Computed values

## ordered Mg0.5Zn0.5Te (Pmn21), uniaxial [100] strain of +3%, laterally clamped
LAK results
calculated band gap Eg: 2.31 eV

## Sb2TeO6 (Aea2)
r²SCAN results
remark: doubtful
harmonic mean of the directional hole effective masses: 1.178 m_0

## TiNi3Al5 (Imm2)
SevenNet-l3i5 (machine-learned potential) results
softest optical mode frequency at q = 0 (negative if unstable): 106.4 cm⁻¹

## Cd3SbBr3 (Pm), same cell size and shape as Cd3SbI3
HSE results
calculated minimum direct energy gap: 1.114 eV

## Ce2HfO6 (P-3m1), -1% uniaxial strain along [0001]
LAK results
calculated minimum direct energy gap: 1.859 eV

## In5SnSb2AsTe (P1), (001) in-plane biaxial strain of +1%
BEEF-vdW results
atomic volume: 37.0 A^3/atom

## Ti2SSe3 (Pmm2)
HSE results
remark: doubtful
calculated minimum direct energy gap: 0.287 eV

## Ir4Zn3Sn (I4/mmm)
HSE results
bulk elastic modulus: 227 GPa

## FeNi2Au (R-3m), (0001) in-plane biaxial strain of +0.75%
r²SCAN results
a-axis lattice constant: 2.732 Å
unit-cell parameter c: 24.39 Å
density ρ: 11.70 g cm⁻³
avg. NN distance rNN: 2.495 Å
smallest first-neighbour distance of gold: 2.732 Å
maximum distance from Au to its first-shell neighbors: 2.735 Å

## Sn3SeTe2 (C2/c), (001) in-plane biaxial strain of -2.4%
r²SCAN results
atomic volume: 29.9 A^3/atom

## Al2NP (R3m), 8 GPa
PET-MAD-S 1.6 (machine-learned potential) results
atomic volume: 14.0 A^3/atom

## infinite-layer YNiO2 (P4/mmm)
r²SCAN results
remark: doubtful
atomic volume: 11.5 A^3/atom

## LaGeBi2 (P4/mmm)
PET-OMat-S (machine-learned potential) results
remark: without LO-TO splitting
top zone-centre optical mode: 118 cm⁻¹

## C3Se8 (P-1)
rev-vdW-DF2 results
atomic volume: 23.2 A^3/atom

## InNiF6 (R-3), moments aligned ferromagnetically
GGA-PBEsol results
E_form: -1.99 eV atom⁻¹

## TaNbVWTe8 (Cm), +4.5% biaxial strain in the (100) plane
LDA results
net spin moment: 0.13 Bohr magnetons per atom

## SrHfSe3 (Amm2)
TASK results
CBM effective mass: 0.50 m_0

## Fe5Co2Pd (I-4m2), (001) in-plane biaxial strain of +1.5%
GGA-PBEsol results
a-axis lattice constant: 4.055 Å
unit-cell parameter c: 11.48 Å
density ρ: 8.863 g cm⁻³
avg. NN distance rNN: 2.455 Å
smallest first-neighbour distance of palladium: 2.516 Å
maximum distance from Pd to its first-shell neighbors: 2.873 Å

## 2H-CuAlO2 (P63/mmc), +0.8% uniaxial strain along [11-20]
GGA-PBEsol results
strain energy Es: 0.387 meV/atom
σ (uniaxial, tension positive): 2.102 GPa

## Zn2LiGaSe4 (Amm2)
PBE0 results
energy at which optical absorption first reaches 10 per micrometre: 3.850 eV
reflectance at 589 nm: 17.95 %
n at 589 nm: 2.470
k (589 nm): 0.024
n at 193 nm: 2.864
k (193 nm): 1.420

## C16H11IO (P1)
HSE06+D3(BJ) results
calculated band gap Eg: 2.91 eV

## AgAlO2 (I-42d)
RPA@r2SCAN results
E_form: -2.13 eV atom⁻¹

## C4H10N2O4 (P212121), (001) in-plane biaxial strain of -0.5%
DD-RSH-CAM results
calculated minimum direct energy gap: 9.771 eV
measured: unstrained C4H10N2O4 (P212121): optical gap 5.1 eV (single crystal, UV-vis absorbance and diffuse reflectance edge)

## IrB (Cmcm), +3% biaxial strain in the (010) plane, other dimensions held
rev-vdW-DF2 results
D(E) averaged from about 0.2 eV below to about 0.2 eV above EF: 0.121 states/eV per atom

## VHf2SeS5 (Cm), 3 GPa
GGA-PBEsol results
net spin moment: 0.12 Bohr magnetons per atom

## Mo2Co (I4/mcm)
SevenNet-0 (machine-learned potential) results
E_form: -0.03 eV atom⁻¹

## SnSiTe3 (P-31m), (0001) in-plane biaxial strain of +1.5%
HSE results
D(E) averaged from about 0.2 eV below to about 0.2 eV above EF: 0.344 states/eV per atom

## Co3Au3Sn2 (Pm)
BEEF-vdW results
remark: doubtful: it includes the strain energy of another functional's geometry
E_form: 0.21 eV atom⁻¹

## ZrTiN2 (C2/m), -3% uniaxial strain along [100]
GGA-PBEsol results
atomic volume: 10.5 A^3/atom

## RhPtAgAl (F-43m), 5 GPa
r²SCAN results
atomic volume: 14.7 A^3/atom

## TiFe2Cd (P4/mmm)
rVV10 results
remark: doubtful; without LO-TO splitting
top zone-centre optical mode: 265 cm⁻¹

## Ag2Cu7 (Immm)
optPBE-vdW results
D(E) averaged from about 0.2 eV below to about 0.2 eV above EF: 0.266 states/eV per atom